When MgCuZn2Se4 in I-42m is calculated with r2SCAN (remark: doubtful: the average over energy may be far from the value at the Fermi level itself, and can even change the other way), the density of states within about 0.2 eV of the Fermi level is 0.660 states/eV per atom.

When NaLiLaYTe4 in P2/m is calculated with r2SCAN, the hole mass (harmonic mean over directions) is 0.653 m_e, the highest zone-centre vibration of the computed cell is 198.1 cm⁻¹ and the energy of mixing from Li2LaYTe4 and Na2LaYTe4 in the P2/m structure is -1.772 meV/atom.

We ran TPSSh on Cu₃VS₃Te in R3m, #160 and found that its calculated band gap is 1.5 eV.

When BeZnB in F-43m, #216 is calculated with LDA, the density of states within about 0.2 eV of the Fermi level is 0.271 states/eV per atom and the mean Fermi velocity is 9.780 10⁵ m/s.

When WRuCu₂ in Ama2, #40 is calculated with SevenNet-l3i5 (machine-learned potential), the formation energy is 0.2 eV per atom.

When ordered Cs₀.₂₅Rb₀.₅Li₀.₂₅F in Imm2, #44 is calculated with r²SCAN+D3(BJ), the static dielectric constant is 7.

When BaTa₂O₆ in P-31m, #162 is calculated with HSE06, the volume is 16 Å³ per atom.

We ran PET-MAD-S 1.6 (machine-learned potential) on Mo2Al in I4/mmm and found that its lowest optical phonon at the zone centre (negative if imaginary) is 175.1 cm⁻¹.

We ran HSE06+BSE on SnGeO4 in P-421m and found that its refractive index at 589 nm with excitons is 2.048.

We ran HSE06 on LiFeF₆ in R-3, #148 (+5.4% shear strain between [0001] and [11-20]) and found that its calculated band gap is 4.0 eV.

Experiment gives SiS2 (I-42d) a volume of 21.34 Å³/atom (diffraction). We ran SCAN+rVV10 on SiS₂ in Pna2₁, #33 and found that its volume is 21 Å³ per atom.

When Pb₂BiNbO₆ in C2/m, #12 is calculated with PBEsol, the formation energy is -1.8 eV per atom.

When NaLi7O4 in Imm2 is calculated with HISS, the volume is 10 Å³ per atom.

When Ag2HgSnSe2Te2 in Fmm2 is calculated with PBEsol, the bulk modulus is 48 GPa.

We ran PET-MAD-S 1.6 (machine-learned potential) on CaZnOS in P6₃mc, #186 and found that its mean lattice thermal conductivity at 300 K is 5.890 W/(m K), its lattice thermal conductivity across the c axis at 300 K is 6.488 W/(m K), its lattice thermal conductivity along the c axis at 300 K is 4.694 W/(m K) and its mean lattice thermal conductivity at 300 K with a single isotope of each element is 6.008 W/(m K).

When RbIO₃ in R3m, #160 is calculated with PBEsol (remark: without LO-TO splitting), the highest zone-center phonon frequency is 706 cm⁻¹.

When Ni₃Zn₃Ga in R-3m, #166 is calculated with r2SCAN, the volume is 13 Å³ per atom.

We ran r2SCAN on ordered Ga₀.₇₅Al₀.₂₅N in R3m, #160 and found that its volume is 11 Å³ per atom.

When Ti3RuAl3Sn2 in P-62m is calculated with MACE-MPA-0 (machine-learned potential), the lowest optical phonon at the zone centre (negative if imaginary) is 102.2 cm⁻¹.

We ran rigid-ion Morse (force field) on Sr3Sc4O9 in R-3 and found that its bulk modulus is 135 GPa.

We ran r²SCAN+rVV10 on CoAsS₄ in C2/m, #12 and found that its lowest optical phonon at the zone centre (negative if imaginary) is 150.0 cm⁻¹.

When Gd3RbTl2S6 in C2/m is calculated with PBEsol+U, the net magnetic moment is 1.8 μB per atom.

We ran rVV10 on TiSnS₂Se₂ in Pm, #6 and found that its density of states within about 0.2 eV of the Fermi level is 0.245 states/eV per atom, its shear modulus (Hill average) is 14.92 GPa, its Young's modulus (Hill average) is 38.64 GPa and its Poisson's ratio (Hill average) is 0.295.

We ran HSE06 on TlHSe in Pm, #6 (remark: doubtful: it includes the strain energy of another functional's geometry) and found that its formation energy is -0.2 eV per atom.